Computed values

Crystal & Symmetry & System & experiment & Method & Remark & WF [eV] \\
\hline
cubic TcCs$_{2}$Br$_{6}$(110) slab & Fm$\bar{3}$m & film thickness 3.7 Å & - & DFT-PBEsol & - & 5.17 \\
monoclinic PtTaS$_{2}$Se$_{2}$ & Cm & isolated sheet, layer count 4 & - & DFT-r2SCAN & doubtful & 4.81 \\
PtNi3 & R-3m & (11-20) surface, 3.9 Å film & - & DFT-PBEsol & - & 4.91 \\
hexagonal Al$_{3}$NiNb$_{2}$(10$\bar{1}$0) slab & P6$_{3}$/mmc & film thickness 8.9 Å & - & DFT-PBEsol & - & 4.13 \\
tetragonal HfTe & P4/nmm & isolated sheet, layer count 3 & - & MS0 & - & 3.47 \\
orthorhombic Mo$_{2}$W$_{3}$V$_{3}$(010) slab & Immm & film thickness 8.7 Å & - & DFT-HSE06 & - & 4.78 \\
Mn$_{2}$TaTi$_{3}$ & - & (101)-cut slab, ca. 11 Å thick, in the ordered crystal's own setting, outermost Mn sites occupied by Re & - & DFT-r2SCAN & - & 4.05 \\
tetragonal Co$_{2}$BaB$_{2}$(101) slab & I4/mmm & film thickness 13.7 Å & - & HSE12 & - & 3.61 \\
FeCo3Pt & P21/m & (010) surface, 7.2 Å film & - & DFT-PBEsol & - & 4.88 \\
cubic PtBaGe(001) slab & P2$_{1}$3 & film thickness 13.5 Å & - & DFT-r2SCAN & - & 2.90 \\
L10 IrV(101) slab & P4/mmm & film thickness 4.4 Å & - & DFT-HSE06 & - & 4.77 \\
Mn3Fe4 & C2/m & (110) surface, 11.4 Å film & - & DFT-PBEsol & doubtful & 4.68 \\
tetragonal Au$_{2}$InSb(110) slab & P4/mmm & film thickness 11.2 Å & - & MS-B86bl & doubtful & 4.34 \\
hexagonal Sn$_{2}$Al$_{3}$RuY$_{3}$(10$\bar{1}$0) slab & P$\bar{6}$2m & film thickness 18.6 Å & - & DFT-r2SCAN & - & 3.35 \\
orthorhombic CuZr$_{2}$Si$_{4}$(001) slab & Cmcm & film thickness 9.2 Å & - & DFT-r2SCAN & - & 4.40 \\
tetragonal Ti$_{2}$YS$_{4}$I(101) slab & P4/mmm & film thickness 4.1 Å & - & DFT (LDA) & - & 4.81 \\
Ag$_{4}$Au & - & (110)-cut slab, slab thickness ca. 9 Å, Miller indices {210} in the underlying cubic lattice, In substitution at the outermost Ag positions & - & DFT-HSE06 & - & 4.15 \\
tetragonal La$_{4}$SrTe$_{5}$(100) slab & I4/mmm & film thickness 4.5 Å & - & DFT-r2SCAN & - & 2.63 \\
monoclinic Mo$_{2}$AsS$_{2}$(010) slab & P2$_{1}$/m & film thickness 9.5 Å & - & DFT-HSE06 & - & 4.46 \\
NaCl-type GaP(001) slab & - & film thickness 7.6 Å & GaP (F-43m): work function 4.7 eV & DFT-r2SCAN & - & 5.10 \\
monoclinic Al$_{5}$Ni$_{4}$Ru(100) slab & C2/m & film thickness 11.8 Å & - & DFT-HSE06 & - & 4.22 \\
orthorhombic Zr$_{3}$CP(100) slab & Cmcm & film thickness 6.9 Å & - & vdW-DF3-opt2 & - & 3.57 \\
orthorhombic YGeBi(001) slab & Cmcm & film thickness 12.4 Å & - & vdW-DF3-opt2 & - & 3.99 \\
hexagonal PtHf$_{6}$Se$_{2}$(10$\bar{1}$0) slab & P$\bar{6}$2m & film thickness 6.4 Å & - & DFT-PBEsol & - & 3.83 \\
orthorhombic Sn$_{6}$CuLa$_{2}$(010) slab & Amm2 & film thickness 4.5 Å & - & DFT-r2SCAN & - & 4.29 \\
Ru5Rh & Cm & (010) surface, 6.7 Å film & - & DFT-r2SCAN & - & 4.46 \\
tetragonal InMgCa(001) slab & P4/nmm & film thickness 16.4 Å & - & DFT-r2SCAN & doubtful & 2.91 \\
rhombohedral CuBa(11$\bar{2}$0) slab & R$\bar{3}$m & film thickness 4.4 Å & CuBa (P63/mmc): work function 2.5 eV & DFT-HSE06 & - & 2.39 \\
BaAu2InSn & P4/nmm & (110) surface, 4.9 Å film & - & WC & - & 3.12 \\
monoclinic BiSn$_{3}$In(100) slab & P2$_{1}$/m & film thickness 7.7 Å & - & DFT-r2SCAN & - & 3.83 \\
tetragonal AlRu$_{2}$Ta$_{3}$(110) slab & P4/mmm & film thickness 6.3 Å & - & r²SCAN+SOC & - & 4.58 \\
Al$_{3}$RuNb$_{2}$ & - & (10$\bar{1}$0)-cut slab, ca. 13 Å thick, in the ordered crystal's own setting, outermost Al sites occupied by Ge & - & DFT-PBEsol & - & 4.08 \\